Compound	Symmetry	System	Functional	Remark	Calculated band gap E_g [eV]	experimental value
InAlP2	P3m1, No. 156	-	DFT (PBEsol)	-	1.37	Al0.5In0.5P (alloy, F-43m): smallest direct gap = 2.61 eV (film, 6e+17 carriers per cm³, p-type cladding layer in laser structure, photoreflectance)
chalcopyrite CuGaSe2	-	-	DFT (PBEsol)	doubtful: the gap is so narrow that the bands may be crossed or inverted	0.14	band gap = 1.67 eV (chalcopyrite)
CdCl2	R-3m	+1.6% uniaxial strain along [11-20]	PBEsol+D3(BJ)	-	3.23	unstrained CdCl2 (R-3m): band gap = 6.4 eV (single crystal, near-normal-incidence reflectance)
GeSi3	Fmm2	+2% uniaxial strain along [100], other dimensions held	hybrid DFT (HSE06)	doubtful: the step to a band edge, which was taken from another method's bands, may not hold here	0.64	-
TaNbGe	P3m1, No. 156	-	DFT (PBE)	-	0.00	-
cubic BN	-	-	DFT (r2SCAN)	-	4.98	band gap = 6.36 eV (cubic)
AlBN2	R3m, No. 160	+0.5% uniaxial strain along [0001]	PBE0@PBE	-	5.07	-
InAlN2	P3m1, No. 156	-3.6% biaxial strain in the (10-10) plane, other dimensions held	HSE06@PBE	-	2.32	Al0.5In0.5N (alloy, wurtzite, P63mc): optical gap = 2.56 eV (film, sputtered on sapphire, degenerate n-type 10^20-10^21 cm-3, Burstein-Moss shifted)
L12 Pt3Cd	-	-	LAK	-	0.00	-
CsCl-type CsBr	Pm-3m, No. 221	-	revPBE	-	4.90	band gap = 7.3 eV
ZnTe	F-43m, No. 216	-	GW (G₀W₀@PBE)	-	2.28	band gap = 2.39 eV (2 K)
K3NaF4	Pm-3m	-	HSE06@PBE	-	7.99	-
Rb2IF	P4/mmm, No. 123	-	DFT (LDA)	-	3.88	-
delafossite CuGaO2	R-3m, No. 166	+3.6% uniaxial strain along [0001]	GW (G₀W₀@PBE)	-	1.80	unstrained CuGaO2 (R-3m): band gap = 2.55 eV (powder, optical absorption)
CaBr2	Fm-3m, No. 225	-	r2SCANh	-	5.01	-
BeZn2Cu3	P-3m1, No. 164	-	WC	-	0.00	-